[r2SCAN meta-GGA] scandium magnesium nickel antimonide (ScMgNiSb2) (R3m): mean atomic volume = 21.5 A^3/atom
[r2SCAN meta-GGA] AuCu3-type LuPt3, no spin: mass density = 18.98 g cm⁻³, E_coh per atom = 6.46 eV/atom, electronic density of states at the Fermi level N(EF) = 0.74 per eV per atom
[r²SCAN+rVV10] TaSeS (P-3m1): mean atomic volume = 20.9 A^3/atom
[HSEsol] Li2CdGeSe4 (I-42m): calculated Eg (direct) = 2.39 eV, mass density = 4.49 g cm⁻³, energy above the convex hull of competing phases = 7 meV atom⁻¹ [experimental value: Li2CdGeSe4 (Pna21): band gap 2.5 eV (powder, diffuse reflectance); Li2CdGeSe4 (orthorhombic): density 4.357 g/cm³ (X-ray density)]
[r²SCAN+rVV10] RbBr3 (R-3m): heat of formation = -0.95 eV/atom [experimental value: RbBr3 (Pnma): formation enthalpy -100 kcal/mol (298 K)]
[r²SCAN+rVV10] Sn2GeBr5 (P-3m1): mean atomic volume = 32.8 A^3/atom
[r²SCAN+rVV10] RbBaBiSnTe4Se (Cmc21): mass density = 5.71 g cm⁻³, E_coh per atom = 3.33 eV/atom
[r2SCAN meta-GGA] ScNiPt6 (Fm-3m): mean atomic volume = 15.1 A^3/atom
[GGA-PBE] beryllium niobium oxide (BeNb2O4) (Pmc21): mean atomic volume = 10.8 A^3/atom
[r2SCAN meta-GGA] TiMn4BeGa2 intermetallic (R-3m) (remark: the magnetic order is undecided): highest magnetic moment on any atom = 3.47 μB, magnetisation μ0M = 1.22 T, magnitude of the spin polarization at the Fermi level = 12 %
[GGA-PBE] NdSeCl (P-62m) (remark: 4f moments left out): net magnetization = 0.00 Bohr magnetons per atom
[rev-vdW-DF2] rhombohedral BiAlO3 (R3c): mean atomic volume = 11.2 A^3/atom
[r²SCAN+rVV10] K4MnO3I2 (P21/m): calculated band gap = 2.68 eV
[r²SCAN+U] lithium vanadium oxide (LiV2O5) (C2/m): highest magnetic moment on any atom = 0.52 μB, magnetisation μ0M = 0.00 T, E(lowest non-FM order) − E(FM) = -37 meV per magnetic atom
[HSE06 hybrid DFT] Cs2SiTe3 (C2/m): calculated band gap = 1.82 eV
[r²SCAN+rVV10] rubidium indium bromide (RbIn2Br6) (P-4): calculated band gap = 2.77 eV
[r2SCAN meta-GGA] lithium lanthanum oxide (Li3LaO) (P4/nmm): net magnetization = 0.00 Bohr magnetons per atom
[HSE06 hybrid DFT] bismuth iridium iodide (Bi3IrI2) (C2/m): calculated band gap = 0.00 eV
[r²SCAN+rVV10] Tl2BrCl (R-3m): mean atomic volume = 34.0 A^3/atom
[r2SCAN meta-GGA] calcium uranium oxide (CaU2O6) (P-3m1) (remark: the magnetic order is undecided): net magnetization = 0.22 Bohr magnetons per atom
[a study of an altermagnet's splitting in HSE06 (with r²SCAN's k-mesh correction)] magnesium manganese copper phosphide (MgMnCu2P2) (Pmn21): HSE06-calculated average altermagnetic (AM) splitting of opposite-spin bands = 0.082 eV
[r2SCAN meta-GGA] MnRuSi (Pnma): mass density = 7.27 g cm⁻³, energy above the convex hull of competing phases = -10 meV atom⁻¹, E_coh per atom = 5.26 eV/atom, electronic density of states at the Fermi level N(EF) = 0.41 per eV per atom
[r2SCAN meta-GGA] actinium bismuth telluride (AcBiTe) (Pnma): mean atomic volume = 36.0 A^3/atom
[r²SCAN+rVV10] InSBr (P3m1): heat of formation = -0.88 eV/atom
[r2SCAN meta-GGA] FeVSbO6 (P42nm): net magnetization = 0.00 Bohr magnetons per atom
[r2SCAN meta-GGA] K2HgSn intermetallic (Cmcm): net magnetization = 0.00 Bohr magnetons per atom
[r2SCAN meta-GGA] copper molybdenum oxide (CuMo2O7) (C2/c): heat of formation = -1.81 eV/atom
[r²SCAN0] PbCl2-type BaBrCl: mean atomic volume = 33.5 A^3/atom
[r²SCAN+rVV10] HgSn3 intermetallic (R-3m): heat of formation = 0.13 eV/atom
[a learned potential, Reuss's bound at 300 K, on a structure that the potential relaxed and DFT didn't] rubidium potassium palladium carbide (RbK3Pd2C4) (P3m1): KR (300 K, MLIP) = 26.5 GPa
[r²SCAN+rVV10] Ir3TeBr7 (Cm): net magnetization = 0.00 Bohr magnetons per atom
[r2SCAN meta-GGA] cesium sodium copper chloride (Cs2NaCuCl6) (Fm-3m): mass density = 3.43 g cm⁻³, energy above the convex hull of competing phases = 20 meV atom⁻¹, E_coh per atom = 3.00 eV/atom